Calculated properties

At the rev-vdW-DF2 level, Ta3MoTe8 in P-6m2 shows a density of 8.665 g cm⁻³, an average nearest-neighbor distance ⟨d_NN⟩ of 2.786 Å, a unit cell dimension a of 3.638 Å, a lattice parameter c of 27.75 Å and an average Ta-site bond length (6 nearest neighbors) of 2.798 Å.
When SrH2 (Pnma) is measured, a = 6.361, b = 3.857, c = 7.303 Å (293 K, diffraction, on the paper's own axes). When unstrained SrH2 (orthorhombic, Pnma) is measured, the density is 3.26 g/cm³. At the PBE level, cotunnite-type SrH2 in Pnma (-2.4% biaxial strain in the (001) plane) shows a unit cell dimension a of 6.212 Å, a unit-cell parameter b of 3.767 Å, a lattice parameter c of 7.412 Å, a density of 3.433 g cm⁻³, an average nearest-neighbor distance ⟨d_NN⟩ of 2.470 Å and a smallest first-neighbour distance of hydrogen of 2.408 Å.
According to PBEsol, CoSc2SiN4 in P-6m2 has a heat of formation of -0.84 eV per atom.
At the PET-OMat-S+D3(BJ) (machine-learned potential) level, PTaBr8 in P2/m shows a lowest q = 0 optical phonon frequency ν_opt (minus sign if imaginary) of -91.56 cm-1.
In experiments on Mo0.5W0.5S2 (alloy, P63/mmc) at ambient pressure, the smallest direct gap is 1.86 eV (300 K, A exciton transition energy, exciton binding not added). According to LDA, MoWS4 in P-6m2 (at 2 GPa) has a calculated smallest direct gap of 1.597 eV.
According to PBE, ScYSi2O7 in C2 (+0.75% biaxial strain in the (001) plane) (remark: doubtful) has a harmonic average of the effective mass of holes over crystal directions of 2.342 m_e.
According to AM05, orthorhombic CrYO3 (spins alternating (010) planes) has a calculated E_g of 0.96 eV.
At the WC level, VTaN2 in P4/mmm (on the lattice of TaNbN2) (remark: doubtful) shows a DOS near E_F (about ±0.2 eV) of 0.805 states/eV per atom.
According to r²SCAN, Zn2LiNa3S4 in Imm2 (+2.4% uniaxial strain along [100]) has a m_e* of 0.26 m_e.
According to GW (G0W0 from PBEsol), GeSi3O8 in C2/m has a calculated E_g of 6.83 eV.
At the PBEsol level, Co5Pd3 in C2/m (-4.5% uniaxial strain along [010]) shows an atomic volume of 11.9 Å³ per atom.
According to PBEsol, PtCo4Fe3 in Cmmm (+2.4% uniaxial strain along [001]) has a DOS near E_F (about ±0.2 eV) of 0.660 states/eV per atom, a spin polarization around the Fermi energy of -50.55 %, a maximum atom-resolved spin moment of 2.761 μB, a strain energy of 2.691 meV atom⁻¹ and an applied uniaxial stress (σ > 0 for tension) of 3.398 GPa.
At the PBE level, HfZr2TiS8 in I-42m shows a density of 4.486 g cm⁻³, an average nearest-neighbor distance ⟨d_NN⟩ of 2.449 Å, a unit cell dimension a of 6.190 Å, a lattice parameter c of 12.86 Å and an average distance from the S site to its first coordination shell of 2.509 Å.
At the PBE+D3(BJ) level, Ga3AlB4N4P4 in P-6m2 (+2% biaxial strain in the (0001) plane) shows an atomic volume of 15.2 Å³ per atom.
At the PBE level, Sn3Ge3P8 in R-3m shows a C33 of 87.57 GPa, a C44 of 7.82 GPa, a Voigt-Reuss-Hill Poisson ratio ν_VRH of 0.421, a longitudinal sound velocity v_l (polycrystalline) of 4.271 km/s, a v_t (polycrystal) of 1.574 km/s and a θ_D^el of 189.3 K.
At the Stillinger-Weber (force field) level, Zn5SeTe4 in I-4 shows an atomic volume of 27.2 Å³ per atom.